DFT results

At the SevenNet-l3i5 (machine-learned potential) level, rhombohedral LaIn3B4O12 in R32 shows a formation energy per atom of -2.30 eV per atom.
At the PBE+U level, Ca3Fe2Ge4O14 in P321 shows a formation energy per atom of -2.39 eV per atom.
At the DFT (r2SCAN) level, NaScHfTiO6 in F-43m shows a formation energy per atom of -3.04 eV per atom.
According to DFT (PBE), tetragonal Sn3ZnS2Se2 in I4/mmm has a formation energy per atom of -0.36 eV per atom.
At the PET-MAD-S 1.6 (machine-learned potential) level, monoclinic Ir2PtPdSi4 in Pm shows a formation energy per atom of -0.72 eV per atom.
At the DFT (PBEsol) level, monoclinic NbWTi2O8 in P2/m shows a formation energy per atom of -2.69 eV per atom.
According to PBE+U, EuCoO2 in Pbam has a formation energy per atom of -2.08 eV per atom.
According to DFT (LDA), orthorhombic RuWCN in Pmm2 (remark: doubtful: it includes the strain energy of another functional's geometry) has a formation energy per atom of 0.08 eV per atom.
At the DFT (PBE) level, GaAlPSb in R3m shows a formation energy per atom of -0.28 eV per atom.
At the SCAN level, monoclinic NbPt2Te6 in C2/m (remark: doubtful: it includes the strain energy of another functional's geometry) shows a formation energy per atom of -0.39 eV per atom.
According to PET-OMat-S (machine-learned potential), InGaAlP3 in P3m1 has a formation energy per atom of -0.39 eV per atom.
At the SevenNet-0 (machine-learned potential) level, RhAgCuIn in Pmmm shows a formation energy per atom of -0.09 eV per atom.
At the DFT (PBEsol) level, tetragonal tin diselenide in I-42d shows a formation energy per atom of -0.26 eV per atom. Experiment gives SnSe2 (P-3m1) a formation enthalpy of -124.7 kJ/mol (298 K).
At the DFT (LDA) level, trigonal Ru2Ni5Ge2Si2 in P3m1 (remark: doubtful: it includes the strain energy of another functional's geometry) shows a formation energy per atom of -0.31 eV per atom.
According to PBE+D3(BJ), trigonal ordered In0.5Ga0.5S in P3m1 has a formation energy per atom of -0.65 eV per atom.
At the DFT (r2SCAN) level, tetragonal Ta3Si5 in P4/mmm shows a formation energy per atom of 0.17 eV per atom.
According to DFT (LDA), cubic copper(II) sulfide in F-43m has a formation energy per atom of -0.31 eV per atom. Experimentally, CuS (covellite, P63/mmc) has a formation enthalpy of -53.1 kJ/mol (298.15 K).
According to r2SCAN+rVV10, 1T-palladium ditelluride has a formation energy per atom of -0.35 eV per atom. In experiments on it, the formation enthalpy is -75.75 kJ/mol, or -0.2617 eV/atom (298.15 K, solution calorimetry).
At the DFT (PBE) level, alpha-lead tin fluoride (remark: doubtful: it includes the strain energy of another functional's geometry) shows a formation energy per atom of -2.26 eV per atom.
According to SCAN, monoclinic MnFeNi in Cm (remark: doubtful: it includes the strain energy of another functional's geometry) has a formation energy per atom of 0.09 eV per atom.
According to PET-OMat-S (machine-learned potential), trigonal Au2Ge2Te5 in P-3m1 has a formation energy per atom of -0.07 eV per atom.
According to SevenNet-l3i5 (machine-learned potential), rhombohedral MoTi4V2N7 in R3m has a formation energy per atom of -1.33 eV per atom.
According to PET-MAD-S 1.6 (machine-learned potential), trigonal ScTaInC in P3m1 (P3m1 order with 17% unlike pairs) has a formation energy per atom of -0.64 eV per atom.
According to PET-MAD-S 1.6 (machine-learned potential), rhombohedral MgPbZn3S5 in R3m has a formation energy per atom of -1.00 eV per atom.
According to DFT (PBEsol), monoclinic NbW in P21/m (remark: doubtful: it includes the strain energy of another functional's geometry) has a formation energy per atom of -0.05 eV per atom.
According to DFT (PBEsol), trigonal Ga2AlP2As in P3m1 (remark: doubtful: it includes the strain energy of another functional's geometry) has a formation energy per atom of -0.40 eV per atom.
According to DFT (r2SCAN), orthorhombic ordered Hf0.25Zr0.75Si in Pmmm has a formation energy per atom of -0.54 eV per atom.
According to PBE+D3(BJ), rhombohedral PbSnAs2 in R3m has a formation energy per atom of 0.09 eV per atom.
According to DFT (PBEsol), Na2ClI in R-3m has a formation energy per atom of -1.62 eV per atom.
According to vdW-DF, rhombohedral WHfS4 in R3m (remark: doubtful: it includes the strain energy of another functional's geometry) has a formation energy per atom of -1.13 eV per atom.
According to PET-OMAD-S (machine-learned potential), NiAs-type PtSn in P63/mmc has a formation energy per atom of -0.59 eV per atom. As measured, PtSn (P63/mmc) has a formation enthalpy of -117.2 kJ/mol (298 K, direct calorimetry).
At the r2SCAN+rVV10 level, rhombohedral Hf4CN3 in R-3m (remark: doubtful: it includes the strain energy of another functional's geometry) shows a formation energy per atom of -1.89 eV per atom.